Simulation summary

[WC] calcium gold zinc silicide (CaAuZn₂Si) (I4mm), -3.6% [100] uniaxial strain, lateral dimensions fixed: calculated energy band gap = 0.00 eV
[HISS] La₂TeS (R3m): calculated energy band gap = 0.00 eV
[HSE06 hybrid DFT] Hf₂N₂S (P3̄m1), uniaxially strained by +1.5% along [0001]: calculated energy band gap = 1.45 eV
[HSE06 hybrid DFT] potassium cesium magnesium phosphide (KCsMg₂P₂) (P4mm): calculated energy band gap = 2.13 eV
[HISS] zinc cadmium phosphide (ZnCdP₄) (Pc): calculated energy band gap = 2.42 eV
[r2SCAN meta-GGA] Li₂CdSnTe₃Se (Cm): calculated energy band gap = 1.12 eV
[HSE06 hybrid DFT] TaNO (I4₁md), (001) biaxial strain, ε = +0.75%: calculated energy band gap = 2.54 eV [measured: unstrained TaNO (P21/c): band gap = 2.29 eV]
[rSCAN] CsBrCl₂ (caesium dichlorobromide) (P6₃/mmc): calculated energy band gap = 2.83 eV
[HSE03] barium arsenide (Ba₂As) (I4/mmm), (100) biaxial strain, ε = +3%: calculated energy band gap = 0.00 eV
[GGA-PBEsol] potassium tin hydride (KSnH) (Ama2), (001) biaxial strain, ε = -3%: calculated energy band gap = 0.21 eV
[HISS] InB₃P₂Sb₂ (P3m1) (remark: doubtful): calculated energy band gap = 0.22 eV
[GGA-PBEsol] magnesium yttrium sulfide (MgY₂S₃) (P3̄m1): calculated energy band gap = 0.00 eV
[HSE06 hybrid DFT] Mg-Ir-Al compound MgIr₂Al₃ (P4/mmm): calculated energy band gap = 0.00 eV
[DFT-LDA] GeSi₁₀C (P3m1), -3% (0001) biaxial strain, out-of-plane dimension fixed: calculated energy band gap = 0.00 eV
[HSE06 hybrid DFT] barium yttrium oxide (Ba₂Y₂O₅) (C2/m): calculated energy band gap = 4.38 eV
[HSE06 hybrid DFT] Fe3Ge (Pm-3m): calculated energy band gap = 0.00 eV
[HSE06 hybrid DFT] Nb3WB4 (Cm): calculated energy band gap = 0.00 eV
[HISS] In3N2P (I-4m2) (remark: doubtful): calculated energy band gap = 0.29 eV
[r2SCAN meta-GGA] copper mercury gallium telluride (CuHg₂GaTe₄) (Cm), in the CuHg₂InTe₄ lattice: calculated energy band gap = 0.00 eV
[DFT-LDA] Sr₆SiGeO₂ (Imm2), external pressure of 1 GPa (remark: doubtful: the gap is so narrow that the bands may be crossed or inverted): calculated energy band gap = 0.02 eV
[r2SCAN+rVV10] strontium tin carbide (SrSnC) (P4/nmm): calculated energy band gap = 0.00 eV
[r2SCAN+rVV10] Ca-Cu compound Ca₂Cu₃ (Immm): calculated energy band gap = 0.00 eV
[HSE06+D3(BJ)] InGaTe2S (Cm): calculated energy band gap = 0.96 eV
[GGA-PBEsol] Ti-Nb-W-Al compound TiNbWAl₉ (Fmm2): calculated energy band gap = 0.00 eV
[HSE06 hybrid DFT] copper thorium antimonide (Cu₂ThSb₂) (P3̄m1), in the Na₂ThSb₂ lattice: calculated energy band gap = 0.65 eV
[HISS+SOC] TaPO5 (P4/nmm): calculated energy band gap = 6.38 eV
[DD-RSH-CAM] Rb₂RuO₂Cl₄ (I4/mmm), in the Cs₂RuO₂Cl₄ lattice: calculated energy band gap = 5.44 eV
[HSEsol] Ca4Bi2O (I4/mmm): calculated energy band gap = 1.46 eV
[HSE06 hybrid DFT] CuGaSe2 (P3m1), on the lattice of CuInSe2: calculated energy band gap = 0.00 eV [measured: unstrained CuGaSe2 (chalcopyrite, I-42d): band gap = 1.63 eV (298 K, one of two listed values)]
[GGA-PBEsol] Cu-Co compound Cu₃Co (Pm3̄m): calculated energy band gap = 0.00 eV
[HSE06 hybrid DFT] wolframite-type GaTaO4 (P2/c), +1% uniaxial strain along [100], other dimensions held: calculated energy band gap = 5.16 eV [measured: unstrained GaTaO4 (P2/c): band gap = 4.61 eV (powder, diffuse reflectance)]
[DD-RSH-CAM] 4H-tin(IV) sulfide, external pressure of 6 GPa: calculated energy band gap = 1.76 eV [measured: SnS2 (4-layer polytype, P63mc) at ambient pressure: band gap = 2.22 eV (optical absorption)]